compound; symmetry; case; method; remark; result; experiment
orthorhombic NbTiSi4; F222; -; PBE; -; volume 14.5 Å³ per atom; -
hexagonal WC (tungsten monocarbide); P63mc; +2% biaxial strain in the (0001) plane; AM05; -; computed band gap 0.00 eV; unstrained WC (P-6m2): band gap 0 eV (a metal, no gap)
orthorhombic ordered Ta0.375Nb0.625; Pmmm; -; PBEsol; -; volume 17.5 Å³ per atom; -
orthorhombic ordered Ge0.5Si0.5O2; Imm2; -; PBEsol; -; volume 18.9 Å³ per atom; -
hexagonal AlB3N3P; P-6m2; -; PBE; -; hole mass (harmonic mean over directions) 0.546 m_e; -
wurtzite BeSe; P63mc; -; revPBE+D3(BJ); -; electron effective mass 0.27 electron masses; -
AuAg3In2; P-6m2; +3.6% biaxial strain in the (0001) plane; MACE-MPA-0 (machine-learned potential); -; "energy relative to the unstrained cell 18.68 meV/atom; mean in-plane stress, positive in tension 3.821 GPa"; -
orthorhombic TaBiBa2O6; Pmm2; on the lattice of Pb2BiTaO6; r2SCAN+rVV10; -; "mean distance to the nearest neighbour 2.112 Å; mean distance from the Ba site to its 6 nearest neighbours 2.746 Å"; -
monoclinic SiO2 (silicon(IV) oxide); C2; -; GLLB-SC; doubtful; hole mass (harmonic mean over directions) 4.582 m_e; -
orthorhombic InBAsSb; Pmm2; -; RPBE; doubtful; density of states within about 0.2 eV of the Fermi level 0.242 states/eV per atom; -
Y2ScAlO6; P-6m2; at 3 GPa; MS2; -; electron effective mass 0.89 electron masses; -
trigonal GeBi2Sb2Te7; P-3m1; +0.5% biaxial strain in the (0001) plane; rev-vdW-DF2; -; computed smallest direct gap 0.225 eV; -
rhombohedral CdPbSeTe; R3m; -; HSE06; -; computed band gap 0.43 eV; -
cubic Laves phase yttrium dialuminide; -; -; rSCAN; doubtful: it includes the strain energy of another functional's geometry; formation energy -0.61 eV per atom; formation enthalpy -151 kJ/mol (298 K)
tetragonal MnSr2O3Cl; P4/nmm; no spin; PBEsol; -; "lattice constant a 3.787 Å; lattice constant c 14.40 Å; density 5.046 g/cm³; mean distance to the nearest neighbour 2.213 Å"; MnSr2O3Cl (P4/nmm): a = 3.845, c = 14.771 Å (diffraction)
Tl2SnCl6; Fm-3m; at 1 GPa; CHGNet 0.3.0 (machine-learned potential); without LO-TO splitting; highest zone-center phonon 298 cm⁻¹; -